DFT (PBE) run on Ca5Fe2Ge2 (Pbam) finished: mean atomic volume = 24.7 A^3/atom
r2SCAN meta-GGA run on CdTe (cadmium telluride), +1.2% uniaxial strain along [110] finished: mean atomic volume = 35.4 A^3/atom; vs experimental value: unstrained CdTe (F-43m): volume 34.01 Å³/atom (diffraction)
PBE+D3 run on GaAlAsSb (Pmm2) finished: mean atomic volume = 26.5 A^3/atom
DFT-LDA run on SbAlO3 (P4mm), at 0.5 GPa finished: mean atomic volume = 11.0 A^3/atom
PET-OMAD-S (machine-learned potential) run on ordered Cd0.75Hg0.25Te (Cm) finished: mean atomic volume = 34.3 A^3/atom
GFN1-xTB (tight binding) run on Co3PtSi8 (Pmmm) finished: mean atomic volume = 14.6 A^3/atom
SevenNet-l3i5 (machine-learned potential) run on Mg2CdPAs (P3m1), +2.4% biaxial strain in the (0001) plane finished: mean atomic volume = 21.8 A^3/atom
PET-OMAD-S (machine-learned potential) run on In2BAs3 (P3m1), +2% biaxial strain in the (0001) plane finished: mean atomic volume = 23.9 A^3/atom
PET-OMAD-S (machine-learned potential) run on GeSi2N4 (Pm), at 3 GPa finished: mean atomic volume = 10.9 A^3/atom
DFT-LDA run on TaRuIrCo (Pmmm), -0.8% uniaxial strain along [100] finished: mean atomic volume = 13.4 A^3/atom
DFT (PBEsol) run on MnCoPd3Ni3 (P-4m2) finished: mean atomic volume = 12.4 A^3/atom
DFT (PBEsol) run on Pb4AlGa3Si4H4 (P3m1) finished: mean atomic volume = 17.9 A^3/atom
DFT (PBE) run on tetragonal perovskite lead titanate, -2% biaxial strain in the (110) plane finished: mean atomic volume = 13.6 A^3/atom; vs experimental value: unstrained PbTiO3 (P4mm): volume 12.63 Å³/atom (diffraction)
PET-OMat-S (machine-learned potential) run on zinc-blende mercury selenide (F-43m), +1.2% biaxial strain in the (001) plane finished: mean atomic volume = 31.1 A^3/atom; vs experimental value: unstrained HgSe (F-43m): volume 28.15 Å³/atom (diffraction)
DFT (PBE) run on antiperovskite Mn3GaC finished: mean atomic volume = 11.1 A^3/atom; vs experimental value: volume 11.83 Å³/atom (diffraction)
DFT (PBEsol) run on PbHf2SiO8 (P3m1), at 8 GPa finished: mean atomic volume = 24.6 A^3/atom